Simulation summary

orthorhombic TaPb2AlO6 in Amm2, no. 38, lattice fixed to that of ScPb2TaO6 by hybrid DFT (HSE06) => computed minimum direct energy gap 3.837 eV
GaAlN2 in P3m1, +2% biaxial strain in the (11-20) plane, other dimensions held by GW (G0W0@PBE) => computed minimum direct energy gap 3.845 eV
tetragonal Ti2SrBaO6 in P4mm, no. 99, +1.2% [100] uniaxial strain by PBE0 => computed minimum direct energy gap 4.479 eV [measured: Ti2SrBaO6 (alloy, Pm-3m): smallest direct gap 3.96 eV (film, optical transmittance)]
Ba2OBr2 in Cmmm by DFT (PBE) => computed minimum direct energy gap 3.340 eV